Simulation summary

Task: estimate the r2SCAN result for LiCuMnS₂ [Fdd2, orthorhombic].
Answer: calculated density 3.56 g/cm3 and cohesive energy of the solid 3.86 eV atom⁻¹

Q: What does r2SCAN+rVV10 give for Cs2Cr3S4 [Cm] (remark: the magnetic order is undecided)?
A: The largest atomic magnetic moment is 3.16 μ_B, the magnetization is 0.00 T and the energy change from FM to the most stable non-FM ordering is -191.4 meV per magnetic atom.

Q: What does HSE06 give for Cs₄Si₅P₄S₆ [I-4, tetragonal]?
A: The theoretical minimum direct band gap is 2.46 eV.

Q: What does PBE give for SmTaON2 [Pnma]?
A: The calculated density is 9.70 g/cm3 and the energy above the lowest-energy combination of other phases is 14 meV atom⁻¹.

Task: estimate the r2SCAN result for Ni₃I₂O₁₂ [P2, monoclinic].
Answer: V/N 11.1 A^3/atom

Q: What does r2SCAN+rVV10 give for Ce₄BiO₄Cl [Cmmm, orthorhombic]?
A: The formation energy from the elements is -3.11 eV atom⁻¹.

Task: estimate the r2SCAN+rVV10 result for VOF2 [P4/nmm].
Answer: magnetization M 0.00 μ_B/atom

Q: What does r2SCAN+rVV10 give for ZnIn₂S₄ [P6₃mc, hexagonal]?
A: The V/N is 22.7 A^3/atom.
As measured, it has a volume of 22.63 Å³/atom (diffraction).

Q: What does PBE give for NaV₂H₇ [Cmcm, orthorhombic]?
A: The magnetization M is 0.00 μ_B/atom.

Task: estimate the HSE06 result for Rb₃Mg₂HgBi₃ [Cmme, orthorhombic].
Answer: theoretical minimum direct band gap 0.29 eV

Q: What does rev-vdW-DF2 give for MgIn₂Te₄ [I-4, tetragonal]?
A: The formation energy from the elements is -0.45 eV atom⁻¹.

Q: What does r2SCAN give for PtSnF₆ [R-3, rhombohedral]?
A: The magnetization M is 0.00 μ_B/atom.